First-principles data

## monoclinic MgRuO₄(001) surface in P2₁/c, No. 14, 5.0 Å thick layer
GGA-PBEsol results
electron affinity χ: 5.24 eV

## In3AlP2As2 in C2
r²SCAN results
lattice constant a: 13.13 Å
b-axis lattice constant: 5.898 Å
cell length c: 5.896 Å

## tetragonal PdAsO₄(110) surface in I4₁md, No. 109, 4.6 Å thick layer
r²SCAN results
computed E_gap: 0.00 eV

## monoclinic Zn₅SSe₂Te₂(010) surface in Cm, No. 8, 8.2 Å thick layer
r²SCAN results
valence band maximum below the vacuum level: 5.76 eV

## Li2BaGeO4 in I-42m
SevenNet-0 (machine-learned potential) results
elastic stiffness c44: 30.47 GPa
νH: 0.301
polycrystalline longitudinal sound velocity: 5.134 km s⁻¹
vt (polycrystal): 2.739 km s⁻¹
Debye characteristic temperature from elastic data: 382.1 K

## monoclinic arsenic(V) sulfide in C2/c, No. 15, selenium substituting for sulfur (SeS) (site 2 of 3), doped with 5% selenium
r2SCAN+D3(BJ) results
lattice constant a: 14.27 Å
b-axis lattice constant: 8.646 Å
cell length c: 6.224 Å
avg. dopant–NN distance: 2.134 Å
volumetric strain based on volume per atom: 0.825 %

## Ca2Ta2O7 in Fd-3m, Zn substituting for Ca, 1 in 8
evGW0@PBEsol results
computed largest Eg near the Fermi energy: 4.929 eV
computed energy gap between occupied and unoccupied states: 4.929 eV

## trigonal MgYNi₂Si₂(101̄0) surface in P3̄m1, No. 164, 17.4 Å thick layer
r2SCAN+rVV10 results
remark: doubtful: it includes the strain energy of another functional's geometry
surface formation energy: 2.27 J m⁻²

## orthorhombic calcium ferrate(IV) in Pnma, No. 62, (100)-oriented surface, 5.3 Å thick layer
HSE06 results
remark: doubtful: it includes the strain energy of another functional's geometry
surface formation energy: 0.67 J m⁻²

## rhombohedral Sc₃Al₃WO₁₂ in R3, No. 146, neutral native oxygen interstitial (Oᵢ), supercell size: 38 atoms
GGA-PBEsol results
total magnetic moment per cell: 2 μB
highest spin moment of any atom: 0.630 μB

## tetragonal Fe₂PtPdNi₄ in P4/mmm, No. 123
r²SCAN results
density of states within about 0.4 eV of the Fermi energy: 0.614 states/eV per atom
spin polarization near EF: -58.71 %
highest spin moment of any atom: 3.386 μB

## orthorhombic YNiIn₂ in Cmcm, No. 63
r²SCAN results
volume per atom: 20.6 Å3/atom
expt.: volume = 20.52 Å³/atom (diffraction)

## orthorhombic Ti₃MoIr₂(100) surface in Cmmm, No. 65, 8.7 Å thick layer
LDA results
remark: doubtful: it includes the strain energy of another functional's geometry
surface formation energy: 3.01 J m⁻²

## Ta2AuAl in I4/mmm, (100) surface, 9.7 Å film
HSE06 results
computed E_gap: 0.00 eV

## tetragonal ScCr₂Ga₄(101) surface in I4/mmm, No. 139, 7.8 Å thick layer
SOGGA results
remark: doubtful
magnetic moment: 0.07 μ_B/atom

## monoclinic MgGaAlO₄ in C2/m, No. 12, germanium substituting for gallium (GeGa), sublattice concentration 1/6
r²SCAN results
energy of substitution: 3.25 eV

## tetragonal Ir₈Cu(110) surface in I4/mmm, No. 139, 11.4 Å thick layer
GGA-PBEsol results
surface formation energy: 3.25 J m⁻²

## tetragonal Mg₃Sc₄Al(110) surface in P4/mmm, No. 123, 7.4 Å thick layer
r²SCAN results
density of states within about 0.2 eV of the Fermi energy: 1.205 states/eV per atom

## trigonal Sn₃As₂S₆(101̄1) surface in P3̄, No. 147, 13.2 Å thick layer
HISS results
valence band maximum below the vacuum level: 5.26 eV

## rhombohedral Sb₃Se₂ in R3̄m, No. 166
optB86b-vdW results
density of states within about 0.4 eV of the Fermi energy: 0.497 states/eV per atom

## orthorhombic silver(I) selenide(010) surface in Pnma, No. 62, 9.6 Å thick layer
rVV10 results
remark: doubtful: it includes the strain energy of another functional's geometry
surface formation energy: 0.41 J m⁻²

## tetragonal GdPd₂O₄ in I4₁/a, No. 88, neutral gadolinium on the palladium site (GdPd), relative to the pure elements, supercell of 28 atoms
MACE-MPA-0 (machine-learned potential) results
defect formation enthalpy ΔHf: -6.29 eV

## orthorhombic CoGeTe in Pbca, No. 61, neutral native germanium interstitial (Geᵢ), relative to the pure elements, supercell of 24 atoms
LDA results
remark: doubtful: it includes the strain energy of another functional's geometry
defect formation enthalpy ΔHf: 2.78 eV

## Zr5TiIr2 in P-4m2
r²SCAN results
remark: doubtful: the cell and its end members may not have kept one structure
enthalpy of mixing ΔH_mix from the Pm3̄n end members Ti₃Ir and Zr₃Ir: 23.47 meV/atom

## SrMg6Au4 in P-6m2
HISS results
density of states within about 0.4 eV of the Fermi energy: 0.372 states/eV per atom

## PtAuBi2 in R-3m
PET-OMAD-S (machine-learned potential) results
remark: doubtful: it relaxed to a cell whose proportions differ from the given one's by over 8%
incompressibility: 75 GPa

## orthorhombic La₅YIn₆ in Immm, No. 71
PET-OMat-S (machine-learned potential) results
shear modulus (VRH average): 13.06 GPa
VRH Young's modulus: 35.92 GPa
νH: 0.376
polycrystalline longitudinal sound velocity: 3.118 km s⁻¹
vt (polycrystal): 1.392 km s⁻¹
Debye characteristic temperature from elastic data: 150.1 K

## hexagonal Zr₂PtPdGa₂(112̄0) surface in P6̄m2, No. 187, 4.5 Å thick layer
HSE06 results
density of states within about 0.2 eV of the Fermi energy: 0.723 states/eV per atom

## Ni in Fm-3m, Cr substituting for Ni, 1 in 27
PBEsol+DMFT results
largest screened d-shell local moment in the paramagnetic phase: 1.895 μB
highest instantaneous on-site magnetic moment of the d electrons: 2.765 μB

## rhombohedral Sc₂Co₃Pt in R3̄m, No. 166, neutral scandium vacancy (VSc), supercell size: 24 atoms
r²SCAN results
density of states within about 0.4 eV of the Fermi energy: 0.674 states/eV per atom
spin polarization near EF: -50.28 %
total magnetic moment per cell: 15.09 μB
highest spin moment of any atom: 1.752 μB

## scheelite-type strontium molybdate(VI), scandium substituting for strontium (ScSr), sublattice concentration 1/4
GGA-PBEsol results
remark: doubtful
total magnetic moment per cell: 0.415 μB
highest spin moment of any atom: 0.105 μB

## ScAuAg in P4/mmm
GGA-PBEsol results
incompressibility: 122 GPa